Formula & Space group & expt. & Method & Result \\
\hline
Mo$_{3}$Te$_{16}$Ti$_{7}$ & Cm & - & r²SCAN & bulk modulus B$_{0}$ 41 GPa \\
CClN & Pmmn & volume = 21.63 Å³/atom (diffraction) & r²SCAN & mean atomic volume 21 A^3/atom \\
NiPtSi$_{2}$ & P2$_{1}$/m & - & r²SCAN & formation energy -0.6 eV/atom \\
O$_{6}$Pb$_{2}$Ti & P4$_{2}$/mnm & - & r2SCAN+rVV10 & formation energy -1.8 eV/atom \\
InSb & Pa-3 & InSb (F-43m): volume = 33.85 Å³/atom (diffraction) & r2SCAN+rVV10 & mean atomic volume 31 A^3/atom \\
FeCuC & P3m1 & - & r²SCAN & mean atomic volume 10 A^3/atom \\
AuO$_{4}$Ta & P$\bar{1}$ & - & r²SCAN & formation energy -1.8 eV/atom \\
clinopyroxene CaGe$_{2}$NiO$_{6}$ & - & - & r²SCAN & magnetic moment 0.0 μB per atom \\